DFT results

We ran DFT (PBEsol) on cubic AgVO3 (Fd-3m) and found that its mean atomic volume is 12 A^3/atom. As measured, AgVO3 (C2/c) has a volume of 14.08 Å³/atom (diffraction). We ran PET-OMAD-S (machine-learned potential) on monoclinic MgZnO2 (Cm) (uniaxial strain ∥ [100]: +0.75%) and found that its mean atomic volume is 12 A^3/atom. When trigonal LiCuB2C2 (P-3m1) is calculated with r2SCAN meta-GGA, the mean atomic volume is 8 A^3/atom. When tetragonal SrCaZrTiO6 (P42/m) is calculated with DFT (PBE), the mean atomic volume is 13 A^3/atom. When LaAg2 (P6/mmm) is calculated with r2SCAN meta-GGA, the mean atomic volume is 25 A^3/atom. When rhombohedral Sn2CGe (R3m) is calculated with SevenNet-0 (machine-learned potential) (remark: doubtful: it relaxed to a cell whose proportions differ from the given one's by over 8%), the mean atomic volume is 22 A^3/atom. We ran PET-OMat-S (machine-learned potential) on tetragonal TiMo2 (I4/mmm) and found that its mean atomic volume is 16 A^3/atom. When orthorhombic FeTaO4 (F222) (uniaxial strain ∥ [100]: -1.6%) is calculated with PET-OMat-S (machine-learned potential), the mean atomic volume is 13 A^3/atom. When tetragonal GeScSbTe4 (I-4m2) is calculated with PET-OMat-S (machine-learned potential), the mean atomic volume is 31 A^3/atom. When Cu2InAlO4 (C2/m) (+0.5% uniaxial strain along [100]) is calculated with DFT (PBEsol), the mean atomic volume is 12 A^3/atom. We ran MACE-MPA-0+D3(BJ) (machine-learned potential) on KScTi2O6 (Amm2) and found that its mean atomic volume is 12 A^3/atom. When monoclinic Li2H2OS (Pm) is calculated with PBE+U, the mean atomic volume is 11 A^3/atom.